Simulation summary

HSEsol run on tetragonal SnO finished: volume = 17 Å³/atom; vs lab value: volume = 17.48 Å³/atom (diffraction)
HSE06 run on Bi2MoO6 (bismuth molybdenum oxide) [P2_1/c, monoclinic] finished: volume = 15 Å³/atom; vs lab value: Bi2MoO6 (Pca21): volume = 13.64 Å³/atom (diffraction)
revPBE run on SrSn2Se4 (strontium tin selenide) [Fdd2, orthorhombic] (remark: it relaxed far from the starting structure) finished: volume = 34 Å³/atom; vs lab value: volume = 28.99 Å³/atom (293 K, diffraction)
HSE06 run on Na2Ta4O11 [R-3c] finished: volume = 12 Å³/atom; vs lab value: volume = 11.92 Å³/atom (293 K, diffraction)
SCAN run on alpha-MoO3 [Pnma, orthorhombic] finished: volume = 13 Å³/atom; vs lab value: volume = 12.69 Å³/atom (diffraction)
r²SCANh run on Pd2MnSn [Fm-3m] finished: volume = 16 Å³/atom; vs lab value: volume = 16.25 Å³/atom (diffraction)
LDA run on bixbyite-type Tm2S3 finished: volume = 23 Å³/atom; vs lab value: volume = 24.35 Å³/atom (diffraction)
r²SCAN0 run on L12 SnPd3 finished: volume = 16 Å³/atom; vs lab value: volume = 15.71 Å³/atom (diffraction)
r²SCAN0 run on PbF2 (lead fluoride) [Fm-3m, cubic] finished: volume = 17 Å³/atom; vs lab value: volume = 17.38 Å³/atom (diffraction)
r2SCAN run on V2Ba2Te2O11 [P2_1/m, monoclinic] finished: volume = 16 Å³/atom; vs lab value: volume = 16.18 Å³/atom (293 K, diffraction)
r²SCAN-L run on B1 MgS finished: volume = 17 Å³/atom; vs lab value: volume = 17.61 Å³/atom (diffraction)
r²SCAN+D3 run on Ag2KSbS4 [I-42m, tetragonal] finished: volume = 25 Å³/atom; vs lab value: volume = 25.01 Å³/atom (diffraction)
HSE06+D3 run on Co2MnSn [Fm-3m] finished: volume = 14 Å³/atom; vs lab value: volume = 13.57 Å³/atom (diffraction)
PBE+D3 run on MoOCl2 [C2/m, monoclinic] finished: volume = 19 Å³/atom
vdW-DF-cx run on RuSe2 [Pa-3] finished: volume = 18 Å³/atom; vs lab value: volume = 17.42 Å³/atom (diffraction)
HSE06+D3 run on BaNd2ZnO5 [I4/mcm] finished: volume = 14 Å³/atom; vs lab value: volume = 14.72 Å³/atom (diffraction)
optB88-vdW run on triclinic WCuO4 [P-1, triclinic] finished: volume = 11 Å³/atom; vs lab value: volume = 11.10 Å³/atom (diffraction)
optB86b-vdW run on PbBrF [P4/nmm] finished: volume = 22 Å³/atom; vs lab value: volume = 22.10 Å³/atom (diffraction)
SCAN run on Lu2O3 [Ia-3] finished: volume = 14 Å³/atom; vs lab value: volume = 14.04 Å³/atom (diffraction)
vdW-DF3-opt2 run on spinel Cr2HgS4 finished: volume = 19 Å³/atom
rev-vdW-DF2 run on NaBa2Cu3S5 (sodium barium copper sulfide) [C2/m, monoclinic] finished: volume = 21 Å³/atom; vs lab value: volume = 21.35 Å³/atom (293 K, diffraction)
optB88-vdW run on cubic TiBr4 finished: volume = 34 Å³/atom; vs lab value: volume = 35.67 Å³/atom (diffraction)
BLYP run on ZrTe3O8 [Ia-3, cubic] finished: volume = 17 Å³/atom; vs lab value: volume = 15.06 Å³/atom (293 K, diffraction)
RPBE run on trirutile Ta2ZnO6 finished: volume = 12 Å³/atom; vs lab value: Ta2ZnO6 (Pbcn): volume = 11.32 Å³/atom (diffraction)